Computed values

crystal  space group  system  expt.  functional  result
BaIrCl$_{6}$  R$\bar{3}$m  -  -  DFT-PBEsol  V/N 24.5 Å³/atom
ordered PbGe$_{3.5}$Si$_{0.5}$  Imm2  -  -  PET-OMAD-S (machine-learned potential)  enthalpy of formation 0.16 eV atom⁻¹
ordered In$_{0.5}$Al$_{0.5}$P$_{0.25}$Sb$_{0.75}$  Pmm2  -  -  DFT-PBEsol  speed of sound (shear waves, polycrystal) 2.347 km s⁻¹; Debye temperature (elastic) 252.7 K
GaAlNP  Pmc2$_{1}$  under an applied pressure of 3 GPa  -  DFT-HSE06  computed bandgap 1.13 eV
TiZn$_{3}$  P4/mmm  -  TiZn3 (Pm-3m): volume = 15.20 Å³/atom (diffraction)  DFT (LDA)  V/N 13.7 Å³/atom
α-CdSO4  -  -  -  HSE06+BSE  refractive index at 589 nm including excitonic effects 1.812
Pd$_{5}$Zn  P$\bar{6}$2m  -  -  DFT-HSE06  computed bandgap 0.00 eV
ZrVAg  P4/nmm  under an applied pressure of 5 GPa  -  DFT-r2SCAN  volume change -3.856 %
Hg4ZnS2Te3  R3m  -  -  DFT-r2SCAN  calculated density 7.237 g/cm^3; nearest-neighbor distance averaged over all atoms 2.641 Å; unit cell dimension a 4.399 Å; cell length c 53.99 Å; Hg-site bond length averaged over the 4 nearest neighbours 2.710 Å
Ir$_{2}$Ni  P$\bar{3}$m1  -1% uniaxial strain parallel to [11$\bar{2}$0]  -  r2SCAN+rVV10  D(E) averaged from about 0.2 eV below to about 0.2 eV above E$_{F}$ 1.079 states/eV per atom; mean Fermi velocity ⟨v$_{F}$⟩ 4.492 10⁵ m/s; degree of spin polarisation around E$_{F}$ -23.23 %; largest on-site spin moment 0.529 μB; E$_{strained}$ − E$_{unstrained}$ 2.145 meV/atom; stress along the uniaxial loading direction (positive for tension) -5.408 GPa
CdPt$_{5}$Sb  P4/mmm  -  -  HSE12  bulk elastic modulus 197 GPa
ordered Al$_{0.25}$Ga$_{0.75}$P$_{0.5}$Sb$_{0.5}$  C2  -  -  DFT-PBEsol  bulk elastic modulus 67 GPa